Computed values

CoCaCr4O8 (space group F-43m) | rigid-ion Morse (force field) (remark: not the ground state) | longitudinal wave velocity of the polycrystalline aggregate: 7.165 km/s | vt (polycrystal): 3.179 km/s | ΘD (elastic): 474.3 K
lead(II) selenide (PbSe) (space group Fm-3m), on the lattice of PbS | PET-OMAD-S (machine-learned potential) | longitudinal wave velocity of the polycrystalline aggregate: 3.468 km/s | vt (polycrystal): 1.659 km/s | ΘD (elastic): 188.1 K; vs experiment: unstrained PbSe (Fm-3m): transverse speed of sound = 1750 m/s (300 K, ultrasonic pulse-echo); unstrained PbSe (NaCl type, Fm-3m): longitudinal speed of sound = 3220 m/s; unstrained PbSe (rock-salt, Fm-3m): Debye temperature = 141 K
Ba3PbO (space group Pm-3m), on the lattice of Sr3PbO | SevenNet-l3i5 (machine-learned potential) | longitudinal wave velocity of the polycrystalline aggregate: 3.946 km/s | vt (polycrystal): 1.695 km/s | ΘD (elastic): 186.8 K
face-centered cubic aluminum | PET-OMat-S (machine-learned potential) | longitudinal wave velocity of the polycrystalline aggregate: 6.408 km/s | vt (polycrystal): 3.140 km/s | ΘD (elastic): 413.1 K; vs experiment: longitudinal speed of sound = 6.42 km/s (polycrystal, 295 K), transverse speed of sound = 3.04 km/s (polycrystal, 295 K), Debye temperature = 394 K (fcc)
MgZnSc4O8 (space group F-43m) | SevenNet-0+D3(BJ) (machine-learned potential) | longitudinal wave velocity of the polycrystalline aggregate: 7.625 km/s | vt (polycrystal): 3.961 km/s | ΘD (elastic): 576.7 K
boron phosphide (BP) (space group F-43m), on the lattice of BAs | MACE-MPA-0 (machine-learned potential) | longitudinal wave velocity of the polycrystalline aggregate: 8.869 km/s | vt (polycrystal): 5.540 km/s | ΘD (elastic): 756.1 K; vs experiment: unstrained BP (F-43m): Debye temperature = 985 K
zinc-blende SiGe (space group F-43m) | r²SCAN | longitudinal wave velocity of the polycrystalline aggregate: 6.592 km/s | vt (polycrystal): 4.047 km/s | ΘD (elastic): 479.7 K
tetramanganese nitride (Mn4N) (space group Pm-3m) | r²SCAN (remark: doubtful) | longitudinal wave velocity of the polycrystalline aggregate: 5.569 km/s | vt (polycrystal): 2.958 km/s | ΘD (elastic): 421.7 K
open-framework silicon (Si24) | LDA | longitudinal wave velocity of the polycrystalline aggregate: 8.235 km/s | vt (polycrystal): 4.730 km/s | ΘD (elastic): 566.5 K; vs experiment: Si (Fd-3m): longitudinal speed of sound = 9 km/s (293 K), transverse speed of sound = 5.84 km/s (approximate), Debye temperature = 647 K (calorimetric, low-temperature limit, T to 0 K)
WTaFe2 (space group Fm-3m) | SevenNet-l3i5 (machine-learned potential) | longitudinal wave velocity of the polycrystalline aggregate: 4.303 km/s | vt (polycrystal): 1.411 km/s | ΘD (elastic): 198.3 K
InAl2AsSb2 (space group Cm) | LDA | longitudinal wave velocity of the polycrystalline aggregate: 4.513 km/s | vt (polycrystal): 2.529 km/s | ΘD (elastic): 276.6 K
PtAu (space group P-6m2) | r²SCAN | longitudinal wave velocity of the polycrystalline aggregate: 3.697 km/s | vt (polycrystal): 1.553 km/s | ΘD (elastic): 205.7 K
ZnHg3Se4 (space group P-43m) | r²SCAN | longitudinal wave velocity of the polycrystalline aggregate: 3.189 km/s | vt (polycrystal): 1.482 km/s | ΘD (elastic): 164.2 K
CdFeO2 (space group P4/mmm) | GGA-PBEsol | longitudinal wave velocity of the polycrystalline aggregate: 5.542 km/s | vt (polycrystal): 2.428 km/s | ΘD (elastic): 360.8 K
Ba2PbSnO6 (space group Fm-3m) | r²SCAN (remark: doubtful) | longitudinal wave velocity of the polycrystalline aggregate: 5.533 km/s | vt (polycrystal): 3.300 km/s | ΘD (elastic): 441.6 K
cubic hafnia (space group Fm-3m) | r²SCAN | longitudinal wave velocity of the polycrystalline aggregate: 6.380 km/s | vt (polycrystal): 3.393 km/s | ΘD (elastic): 513.4 K; vs experiment: HfO2 (P21/c): Debye temperature = 484 K (polycrystal, from elastic constants, from sonic-resonance elastic moduli)
B2 RuTi (space group Pm-3m) | PET-OMat-S (machine-learned potential) | longitudinal wave velocity of the polycrystalline aggregate: 6.443 km/s | vt (polycrystal): 3.583 km/s | ΘD (elastic): 485.8 K
antifluorite magnesium stannide | LDA | longitudinal wave velocity of the polycrystalline aggregate: 4.827 km/s | vt (polycrystal): 2.835 km/s | ΘD (elastic): 321.2 K; vs experiment: Debye temperature = 340 K (from elastic constants, from measured elastic constants)
B2 ScCu (space group Pm-3m) | SevenNet-0 (machine-learned potential) | longitudinal wave velocity of the polycrystalline aggregate: 4.868 km/s | vt (polycrystal): 1.993 km/s | ΘD (elastic): 259.9 K
double perovskite cesium sodium yttrium chloride, on the lattice of Cs2NaLaCl6 | PET-MAD-S 1.6 (machine-learned potential) | longitudinal wave velocity of the polycrystalline aggregate: 3.034 km/s | vt (polycrystal): 1.807 km/s | ΘD (elastic): 185.5 K
In2Ga2AlSb5 (space group C222) | PET-OMAD-S (machine-learned potential) | longitudinal wave velocity of the polycrystalline aggregate: 3.731 km/s | vt (polycrystal): 2.075 km/s | ΘD (elastic): 219.0 K
cobalt aluminide (CoAl) (space group Pm-3m), on the lattice of IrAl | MACE-MPA-0 (machine-learned potential) | longitudinal wave velocity of the polycrystalline aggregate: 5.474 km/s | vt (polycrystal): 3.505 km/s | ΘD (elastic): 479.9 K; vs experiment: unstrained CoAl (Pm-3m): Debye temperature = 630 K (calorimetric, adiabatic low-temperature calorimetry)
cubic STO (space group Pm-3m) | PET-OMAD-S (machine-learned potential) | longitudinal wave velocity of the polycrystalline aggregate: 7.907 km/s | vt (polycrystal): 4.657 km/s | ΘD (elastic): 675.4 K; vs experiment: longitudinal speed of sound = 8.03 km/s (perovskite, isotropic aggregate), transverse speed of sound = 4.778 km/s (perovskite, cubic, 298 K, Hill average of single-crystal constants, ultrasonic pulse), Debye temperature = 490 K
B2 ruthenium monosilicide | MACE-MPA-0 (machine-learned potential) | longitudinal wave velocity of the polycrystalline aggregate: 7.414 km/s | vt (polycrystal): 3.744 km/s | ΘD (elastic): 536.9 K
Ir2Sb (space group Fm-3m) | MACE-MPA-0 (machine-learned potential) | longitudinal wave velocity of the polycrystalline aggregate: 4.080 km/s | vt (polycrystal): 1.900 km/s | ΘD (elastic): 241.6 K
MnFe3 (space group Pm-3m) | MEAM (force field) | longitudinal wave velocity of the polycrystalline aggregate: 5.397 km/s | vt (polycrystal): 2.445 km/s | ΘD (elastic): 359.4 K
cubic Laves phase HfZn2 | vdW-DF-C09 | longitudinal wave velocity of the polycrystalline aggregate: 4.625 km/s | vt (polycrystal): 2.644 km/s | ΘD (elastic): 348.9 K; vs experiment: Debye temperature = 289 K (calorimetric, low-temperature thermal measurement)
cobalt (Co) (space group Fm-3m) | PET-OMat-S (machine-learned potential) | longitudinal wave velocity of the polycrystalline aggregate: 5.758 km/s | vt (polycrystal): 3.287 km/s | ΘD (elastic): 491.0 K; vs experiment: Debye temperature = 410 K (cubic); Co (P63/mmc): transverse speed of sound = 3.1 km/s (293 K); Co (fcc + hcp): longitudinal speed of sound = 5.749 km/s (polycrystal, cast, mixed 33% fcc and 67% hcp)
MgGdIr4 (space group F-43m) | PET-OMat-S (machine-learned potential) | longitudinal wave velocity of the polycrystalline aggregate: 4.123 km/s | vt (polycrystal): 1.739 km/s | ΘD (elastic): 225.3 K
scandium (Sc) (space group Fm-3m) | PET-OMat-S (machine-learned potential) | longitudinal wave velocity of the polycrystalline aggregate: 5.023 km/s | vt (polycrystal): 2.600 km/s | ΘD (elastic): 297.7 K; vs experiment: Sc (P63/mmc): longitudinal speed of sound = 5.57 km/s, transverse speed of sound = 3.07 km/s; Sc (α, hcp, P63/mmc): Debye temperature = 345.3 K (at 0 K)
Ni3Zn (space group Pm-3m), on the lattice of Ni3Si | MACE-MPA-0 (machine-learned potential) | longitudinal wave velocity of the polycrystalline aggregate: 6.103 km/s | vt (polycrystal): 3.018 km/s | ΘD (elastic): 456.7 K
Al3PAs2 (space group Imm2) | GGA-PBEsol | longitudinal wave velocity of the polycrystalline aggregate: 6.346 km/s | vt (polycrystal): 3.553 km/s | ΘD (elastic): 419.8 K